Computed values

At the PBE+D3(BJ) level, a two-dimensional crystal of BiSbI6 in R3, No. 146 (1 layer) shows an E_vac − E_VBM of 6.20 eV.

At the HSE06@PBE level, a Ga3As2Sb(010) slab in Cc, No. 9 (3.6 Å film) shows an E_vac − E_VBM of 5.50 eV.

According to WC, the (100) surface of HfO2 in P42/nmc (14.4 Å film) has an E_vac − E_VBM of 5.74 eV.

According to PBE, the (100) surface of Ag2Se in Cmcm (9.2 Å film) has an E_vac − E_VBM of 5.46 eV.

At the PBE level, a bismuth antimonide(11-20) slab in R3m, No. 160 (11.2 Å film) shows an E_vac − E_VBM of 4.42 eV.

According to PBE, a rutile titanium(IV) oxide(100) slab in P4_2/mnm, No. 136 (11.5 Å film) has an E_vac − E_VBM of 7.66 eV. In experiments on TiO2 (P42/mnm), the ionisation energy is 7.57 eV (single crystal, (001) face, UPS work function plus XPS valence-band edge).

At the PBE level, a two-dimensional crystal of I-copper tungsten sulfide (1 layer) shows an E_vac − E_VBM of 5.67 eV.

At the LDA level, a two-dimensional crystal of MoSeTe in R3m, No. 160 (1 layer) (remark: doubtful) shows an E_vac − E_VBM of 5.00 eV.

At the rev-vdW-DF2 level, a two-dimensional crystal of ordered GaTe0.5Se0.5 in P-3m1, No. 164 (3 layers) (remark: doubtful) shows an E_vac − E_VBM of 5.07 eV.

According to LDA, a two-dimensional crystal of Ge2Sb2S5 in P-3m1, No. 164 (1 layer) has an E_vac − E_VBM of 5.58 eV.

According to HSE06@PBE, the (11-20) surface of SiGe3 in R3m (8.0 Å film, hydrogen-capped) has an E_vac − E_VBM of 4.88 eV.

According to PBE+D3(BJ), a two-dimensional crystal of FePSe3 in R-3, No. 148 (2 layers) (remark: doubtful) has an E_vac − E_VBM of 4.79 eV.

According to PBE+D3(BJ), the (010) surface of Ga3P2As in Cm (17.5 Å film) has an E_vac − E_VBM of 5.15 eV.

At the PBE level, a (001) slab of calcium indium arsenide (Ca3In2As4) in Pnnm, No. 58 (8.7 Å film) shows an E_vac − E_VBM of 4.04 eV.

According to PBEsol, an ordered Sn0.5Si0.5O2(010) slab in Cmmm, No. 65 (9.7 Å film) has an E_vac − E_VBM of 7.01 eV.

According to r²SCAN0, a scandium orthoaluminate(11-20) slab in R3c, No. 161 (7.7 Å film) has an E_vac − E_VBM of 8.30 eV.

According to PBEsol, an ordered AlAs0.5Sb0.5(11-20) slab in R3m, No. 160 (8.5 Å film) has an E_vac − E_VBM of 5.10 eV.

According to HSE03, a WZ indium monophosphide(10-10) slab (3.6 Å film) has an E_vac − E_VBM of 5.62 eV. In the lab, InP (F-43m) shows an ionisation energy of 5.7 eV (sum of gap and electron affinity).

At the PBEsol level, a (11-20) slab of indium aluminum arsenide (InAl2As3) in P3m1, No. 156 (6.2 Å film) shows an E_vac − E_VBM of 5.25 eV.

According to r2SCAN, the (100) surface of Pb2SSe in P4/nmm (6.4 Å film) has an E_vac − E_VBM of 4.69 eV.

According to PBE+D4, the (100) surface of alpha-MgH2 in P42/mnm (20.1 Å film) has an E_vac − E_VBM of 6.26 eV.

According to RPBE+D3, a sheet of In4Se3S in Pmn21 (1 layer) (remark: doubtful) has an E_vac − E_VBM of 5.86 eV.

At the r2SCAN level, the (311) surface of cubic SrF2 in Fm-3m (10.4 Å film) shows an E_vac − E_VBM of 7.26 eV. Measurements on SrF2 (Fm-3m) find an ionisation energy of 10.96 eV (printed as work function, counted from valence band top).

According to HSEsol, a (110)-oriented slab of ordered Sc0.5Al0.5N (about 8 Å thick ({100} on the underlying cubic axes), with Lu for the outermost Sc) has an E_vac − E_VBM of 3.09 eV.

According to revPBE+D3, an ordered Ga0.5Al0.5P(11-20) slab in P3m1, No. 156 (3.9 Å film) has an E_vac − E_VBM of 5.82 eV.

According to PBE, the (11-20) surface of TeO3 in R-3c (7.6 Å film) has an E_vac − E_VBM of 8.56 eV.

At the r²SCAN+D3(BJ) level, a two-dimensional crystal of rhombohedral moly disulfide (1 layer) shows an E_vac − E_VBM of 6.11 eV. When MoS2 (2H monolayer, P63/mmc) is measured, the ionisation energy is 6.02 eV (monolayer, UPS).

At the PBEsol level, a (100) slab of yttrium scandium indium nitride (YSc2In3N6) in C2/m, No. 12 (20.9 Å film) shows an E_vac − E_VBM of 4.40 eV.

At the PBEsol level, a two-dimensional crystal of Sb2As2P3I3 (remark: doubtful) shows an E_vac − E_VBM of 5.31 eV.

At the PBEsol level, a monoclinic KO3Cl(010) slab (11.2 Å film) shows an E_vac − E_VBM of 6.73 eV.

At the PBE level, a (110) slab of orthorhombic tridymite (silicon(IV) oxide) in C222_1, No. 20 (4.4 Å film) shows an E_vac − E_VBM of 8.33 eV. When SiO2 (amorphous) is measured, the ionisation energy is 9.4 eV.

At the PBE level, an ordered Ga0.8Al0.2P(100) slab in Imm2, No. 44 (7.8 Å film) shows an E_vac − E_VBM of 5.46 eV.